DFT results

SnWO4 (stannous tungstate) in P2/c by r²SCAN+U with independent particles and r²SCAN+U's gap -> polarization anisotropy of the absorption onset 0.28 eV, ion-clamped dielectric constant within the independent-particle approximation (IPA) 5.24, abs. coeff. (589 nm) 0.00 per μm, theoretical maximum solar cell efficiency for a film 30 nm thick 3.1 %
Lu2IBr5 in P4322 by r2SCAN -> bulk elastic modulus 7 GPa
ScCo2Si2 in I4/mmm by r2SCAN -> formation enthalpy -0.72 eV atom⁻¹
GaAl2 in P4/nmm by r²SCAN+rVV10 -> formation enthalpy 0.05 eV atom⁻¹
CaCu2O4 in I41/a, gap: own, wavelength: 365, period: 100, width: 30, height: 150 by r²SCAN, with independent particles -> film RI at 365 nm 1.85, Im(ñ) of the film at 365 nm 2.21
PbPt2GaAl3O11 in P63mc, (0001) surface by r2SCAN (remark: may be polar) -> E_surf 1.08 J/m²
ordered InAs0.6P0.4 in R3m by HSE06 -> calculated VBM–CBM gap 0.73 eV; vs experiment: InAs0.6P0.4 (alloy, F-43m): band gap 0.79 eV (film, 77 K, photoluminescence)
(110) SiSF8 surface in P-4 by r²SCAN+rVV10 -> E_surf 0.07 J/m²
K6Mg3As4S14 in I213, temperature: 300 by Boltzmann equation in r²SCAN -> r2SCAN direction-averaged lattice thermal conductivity κ_L at 300 K 0.47 W/mK, lattice contribution to the thermal conductivity along the least conducting axis at 300 K, calculated by solving the BTE with the r²SCAN functional 0.47 W/mK, r2SCAN Boltzmann-transport lattice thermal conductivity anisotropy (highest/lowest direction) at 300 K 1.00, mean relative phonon linewidth at 300 K (BTE, r2SCAN) 4.83 %, wave-like tunneling fraction of the lattice thermal conductivity at 300 K from the Boltzmann transport equation with r2SCAN 53.54 %
(010) PtGeTe surface in Pca21 by r²SCAN+rVV10 -> E_surf 0.80 J/m²
Hf3Ti2SnB8 in P-6m2 by r2SCAN -> theoretical density 9.07 g/cm^3, E_coh 6.78 eV atom⁻¹, DOS at the Fermi level 0.152 per eV per atom
HoYRu2B4 in Amm2 by linear response in r²SCAN -> electron-phonon mass enhancement parameter λ 0.89
Mg2GeS4 in Pnma by HSE06 -> calculated minimum vertical gap between the valence and conduction bands 3.60 eV
Cs2RbGaOS2 in P21/c by r2SCAN -> formation enthalpy -1.50 eV atom⁻¹
Ag2SiTe3 in Cmc21 by r²SCAN+rVV10 -> total magnetic moment per atom 0.00 μB/atom
Cu2ZnGeSe4 in I-4, temperature: 300 by Boltzmann equation in PET-MAD, on a structure that the potential relaxed and DFT didn't -> mean LTC at 300 K (phonon Boltzmann equation, machine-learned force field) 5.37 W/mK, lattice thermal conductivity (LTC) along the highest-LTC direction, MLFF-based BTE, 300 K 5.68 W/mK, min. principal κ_L (300 K, BTE, MLIP) 5.22 W/mK, ratio of maximum to minimum directional lattice thermal conductivity at 300 K from the Boltzmann transport equation with a machine learning interatomic potential 1.09, orientation-averaged phonon thermal conductivity at 300 K excluding phonon-isotope scattering (BTE with MLIP force constants) 5.43 W/mK, mean relative phonon linewidth at 300 K (BTE, machine-learning potential) 2.64 %; vs experiment: Cu2ZnGeSe4 (phase not stated): thermal conductivity 3.21 W/(m K) (300 K)
LiBa3Nb2O5(BO3)2F in Amm2 by r2SCAN -> calculated minimum vertical gap between the valence and conduction bands 2.81 eV
CsNaPdP2 in Cmcm, carriers: holes, per-atom: 0.1 by r2SCAN -> SC transition temperature (r2SCAN, hole-doped, 0.1 h⁺/atom) 7.6 K, r2SCAN superconducting transition temperature from anisotropic theory with 0.1 holes per atom 8.2 K, r2SCAN electron-phonon coupling constant λ at a doping of 0.1 holes per atom 0.94, logarithmic average phonon frequency ω_log at 0.1 holes per atom in r2SCAN 10.6 meV
AgCuF5 in P-1 by r2SCAN -> mean atomic volume 13.2 Å³/atom
Cu3GeSe4 in I-42m, (102) surface by r2SCAN -> vacuum work function 5.28 eV
(01-12) Sc6AlB8O3 surface in P-3m1 by r2SCAN -> vacuum work function 3.34 eV
C11b molybdenum digermanide, spin-orbit: if heavy by phonons alone in r²SCAN, at 300 K -> intrinsic (phonon-limited) resistivity ρ at 300 K 27.12 μΩ cm, electron MFP at 300 K (r²SCAN, incl. SOC correction if any) 22.6 nm; vs experiment: MoGe2 (phase not stated): resistivity 153 μΩ cm
AgAuSiSe3 in Cc by r²SCAN's bands fitted to HSE06's (with spin-orbit coupling) -> electronic band gap used (HSE06 hybrid functional, spin-orbit effects included) 2.11 eV
La7Mg2N8 in P63/mmc by r2SCAN -> formation enthalpy -1.38 eV atom⁻¹